compound & space group & case & method & result & experiment \\
\hline
Ti$_{2}$NbRu$_{3}$ & P4/mmm & - & PBEsol & density of states within about 0.2 eV of the Fermi energy 0.548 states/eV per atom; shear modulus (VRH average) 100.3 GPa; polycrystalline Young's modulus (Hill) 264.4 GPa; C$_{11}$ 402.4 GPa; C$_{12}$ 144.1 GPa; C$_{13}$ 175.8 GPa & - \\
Mo & Im-3m & - & PBEsol & density of states within about 0.2 eV of the Fermi energy 0.621 states/eV per atom; ⟨v$_{F}$⟩ 7.984 10⁵ m/s; ħω_p (directional average) 8.844 eV; directionally averaged resistivity–mean free path product 5.858 10⁻¹⁶ Ω m² & plasma energy 5.78 eV (from infrared Drude fit, optical); Mo (Im-3m): product of resistivity and mean free path 7.7 10⁻¹⁶ Ω m² (film, 295 K, by Fuchs' model, Fuchs-Sondheimer fit of resistivity against thickness) \\
CsCl-type ScAg & - & - & LAK & density of states within about 0.2 eV of the Fermi energy 0.732 states/eV per atom; ⟨v$_{F}$⟩ 5.363 10⁵ m/s & - \\
A15 Mo$_{3}$Al & Pm$\bar{3}$n & - & PBE & density of states within about 0.2 eV of the Fermi energy 0.428 states/eV per atom & - \\
full-Heusler LiPd$_{2}$Ge & - & -3% uniaxial strain along [001], other dimensions held & PBEsol & density of states within about 0.2 eV of the Fermi energy 0.444 states/eV per atom; ⟨v$_{F}$⟩ 7.034 10⁵ m/s; ħω_p (directional average) 7.159 eV; ω$_{p}$ (basal plane) 7.386 eV; intraband plasma frequency ω$_{p}$ (E ∥ c) 6.681 eV; directionally averaged resistivity–mean free path product 7.705 10⁻¹⁶ Ω m² & - \\
nickel monoboride (NiB) & Cmcm & -3.6% biaxial strain in the (100) plane & PBEsol & density of states within about 0.2 eV of the Fermi energy 0.308 states/eV per atom; ⟨v$_{F}$⟩ 4.201 10⁵ m/s; ħω_p (directional average) 4.874 eV; directionally averaged resistivity–mean free path product 10.71 10⁻¹⁶ Ω m²; E$_{strained}$ − E$_{unstrained}$ 28.67 meV per atom; mean in-plane stress σ$_{∥}$ (positive = tensile) -17.61 GPa & - \\
CsCl-type cobalt aluminide & - & +2.25% uniaxial strain along [110], other dimensions held & BLYP & density of states within about 0.2 eV of the Fermi energy 0.486 states/eV per atom; ħω_p (directional average) 3.915 eV; directionally averaged resistivity–mean free path product 17.15 10⁻¹⁶ Ω m²; E$_{strained}$ − E$_{unstrained}$ 5.393 meV per atom; axial stress under uniaxial loading (tensile positive) 6.277 GPa & - \\
diniobium carbide (Nb$_{2}$C) & P$\bar{3}$m1 & - & PBEsol & density of states within about 0.2 eV of the Fermi energy 0.480 states/eV per atom; ħω_p (directional average) 3.191 eV; ω$_{p}$ (basal plane) 3.165 eV; intraband plasma frequency ω$_{p}$ (E ∥ c) 3.242 eV; directionally averaged resistivity–mean free path product 19.42 10⁻¹⁶ Ω m²; basal-plane ρλ 19.36 10⁻¹⁶ Ω m² & - \\
bcc rubidium & - & - & r²SCAN & density of states within about 0.2 eV of the Fermi energy 0.826 states/eV per atom; ⟨v$_{F}$⟩ 8.180 10⁵ m/s; ħω_p (directional average) 3.826 eV; directionally averaged resistivity–mean free path product 26.40 10⁻¹⁶ Ω m² & plasma energy 3.65 eV (from optical plasma edge, core polarisation neglected) \\
purple plague (AuAl$_{2}$) & Fm$\bar{3}$m & - & WC & density of states within about 0.2 eV of the Fermi energy 0.303 states/eV per atom; ⟨v$_{F}$⟩ 10.94 10⁵ m/s & - \\
Li$_{2}$AuSn & F$\bar{4}$3m & at 16 GPa & WC & density of states within about 0.2 eV of the Fermi energy 0.215 states/eV per atom; ⟨v$_{F}$⟩ 11.55 10⁵ m/s & - \\
γ-titanium aluminide & - & - & PBE & density of states within about 0.2 eV of the Fermi energy 0.906 states/eV per atom; ⟨v$_{F}$⟩ 3.684 10⁵ m/s & - \\
kotulskite (PdTe) & P63/mmc & -0.75% biaxial strain in the (0001) plane & r²SCAN & density of states within about 0.2 eV of the Fermi energy 0.503 states/eV per atom; ⟨v$_{F}$⟩ 5.746 10⁵ m/s; ħω_p (directional average) 5.584 eV; ω$_{p}$ (basal plane) 4.984 eV; intraband plasma frequency ω$_{p}$ (E ∥ c) 6.622 eV; directionally averaged resistivity–mean free path product 10.48 10⁻¹⁶ Ω m² & - \\
Nb$_{3}$W$_{3}$Al$_{2}$ & R32 & - & r²SCAN & density of states within about 0.2 eV of the Fermi energy 0.902 states/eV per atom; shear modulus (VRH average) 89.10 GPa; polycrystalline Young's modulus (Hill) 234.2 GPa; C$_{11}$ 326.6 GPa; C$_{12}$ 137.9 GPa; C$_{13}$ 164.3 GPa & - \\
AlB2-type tantalum diboride & - & +3.6% shear strain between [1-100] and [0001] & PBEsol & density of states within about 0.2 eV of the Fermi energy 0.318 states/eV per atom; ⟨v$_{F}$⟩ 8.864 10⁵ m/s; ħω_p (directional average) 9.071 eV; directionally averaged resistivity–mean free path product 5.840 10⁻¹⁶ Ω m²; E$_{strained}$ − E$_{unstrained}$ 8.439 meV per atom; shearing stress 8.276 GPa & - \\
iridium oxide (IrO$_{2}$) & P4$_{2}$/mnm & at 3 GPa & LDA & density of states within about 0.2 eV of the Fermi energy 0.445 states/eV per atom & - \\
PtCuAl$_{2}$ & P4/mmm & - & PBE & density of states within about 0.2 eV of the Fermi energy 0.256 states/eV per atom; ⟨v$_{F}$⟩ 10.17 10⁵ m/s & - \\
fcc copper & - & at 1.5 GPa & PBEsol & density of states within about 0.2 eV of the Fermi energy 0.295 states/eV per atom; ⟨v$_{F}$⟩ 10.99 10⁵ m/s; shear modulus (VRH average) 60.53 GPa; polycrystalline Young's modulus (Hill) 162.5 GPa; C$_{11}$ 213.0 GPa; C$_{12}$ 151.6 GPa & Cu (Fm-3m) at ambient pressure: shear modulus 46 GPa (298 K, annealed); Cu (fcc, Fm-3m) at ambient pressure: Young's modulus 130 GPa (298 K), C11 168 GPa (single crystal), C12 121.4 GPa \\
rock-salt ScSb & Fm-3m & - & PBEsol & density of states within about 0.2 eV of the Fermi energy 0.183 states/eV per atom; ⟨v$_{F}$⟩ 6.911 10⁵ m/s; ħω_p (directional average) 3.035 eV; directionally averaged resistivity–mean free path product 37.38 10⁻¹⁶ Ω m² & - \\
rock-salt ZrN & Fm-3m & +1% uniaxial strain along [110] & vdW-DF-cx & density of states within about 0.2 eV of the Fermi energy 0.328 states/eV per atom; ⟨v$_{F}$⟩ 10.23 10⁵ m/s; ħω_p (directional average) 8.840 eV; directionally averaged resistivity–mean free path product 6.617 10⁻¹⁶ Ω m² & ZrN (Fm-3m): plasma energy 8.08 eV (film, Drude-Lorentz fit to a published dielectric function) \\
Mo3Ni & Pm-3m & - & TPSS & density of states within about 0.2 eV of the Fermi energy 0.824 states/eV per atom; ⟨v$_{F}$⟩ 5.325 10⁵ m/s & - \\
ordered Ta$_{0.5}$Nb$_{0.5}$C & P4/mmm & - & LDA & density of states within about 0.2 eV of the Fermi energy 0.323 states/eV per atom; ⟨v$_{F}$⟩ 8.729 10⁵ m/s & - \\
L10 AuCu & P4/mmm & - & r²SCAN+SOC & density of states within about 0.2 eV of the Fermi energy 0.306 states/eV per atom; ⟨v$_{F}$⟩ 10.68 10⁵ m/s & - \\
antiperovskite Ni$_{3}$InN & - & - & LDA & density of states within about 0.2 eV of the Fermi energy 0.342 states/eV per atom & - \\
Cu$_{2}$RhPt & P4mm & - & PBEsol & density of states within about 0.2 eV of the Fermi energy 1.164 states/eV per atom; ⟨v$_{F}$⟩ 2.898 10⁵ m/s; shear modulus (VRH average) 83.04 GPa; polycrystalline Young's modulus (Hill) 221.4 GPa; C$_{11}$ 351.9 GPa; C$_{12}$ 149.1 GPa & - \\
cubic AgNSc$_3$ & Pm-3m, #221 & - & revPBE & density of states within about 0.2 eV of the Fermi energy 1.446 states/eV per atom & - \\
PtRuAgAl & F-43m & - & revTPSS & density of states within about 0.2 eV of the Fermi energy 0.907 states/eV per atom; ⟨v$_{F}$⟩ 3.478 10⁵ m/s & - \\
LiRuGa$_{2}$ & Fm$\bar{3}$m & - & r²SCAN & density of states within about 0.2 eV of the Fermi energy 0.395 states/eV per atom; ⟨v$_{F}$⟩ 7.426 10⁵ m/s & - \\
Y2C & R-3m & +3% uniaxial strain along [0001] & r²SCAN & density of states within about 0.2 eV of the Fermi energy 0.789 states/eV per atom; ⟨v$_{F}$⟩ 2.407 10⁵ m/s; ħω_p (directional average) 2.472 eV; ω$_{p}$ (basal plane) 2.853 eV; intraband plasma frequency ω$_{p}$ (E ∥ c) 1.432 eV; directionally averaged resistivity–mean free path product 20.01 10⁻¹⁶ Ω m² & - \\
PbS & P42/mmc & - & LDA & density of states within about 0.2 eV of the Fermi energy 0.645 states/eV per atom; ⟨v$_{F}$⟩ 3.360 10⁵ m/s & - \\
TiRuCN & P4/mmm & on the lattice of TiHfCN & PBEsol & density of states within about 0.2 eV of the Fermi energy 0.855 states/eV per atom; ⟨v$_{F}$⟩ 2.944 10⁵ m/s; spin polarization near the Fermi level -32.34 %; maximum local spin moment 0.823 μB & - \\
ruthenium aluminide (RuAl) & Pm$\bar{3}$m & on the lattice of RuSi & vdW-DF-cx & density of states within about 0.2 eV of the Fermi energy 0.712 states/eV per atom; ⟨v$_{F}$⟩ 6.082 10⁵ m/s; ħω_p (directional average) 8.246 eV; directionally averaged resistivity–mean free path product 5.362 10⁻¹⁶ Ω m² & - \\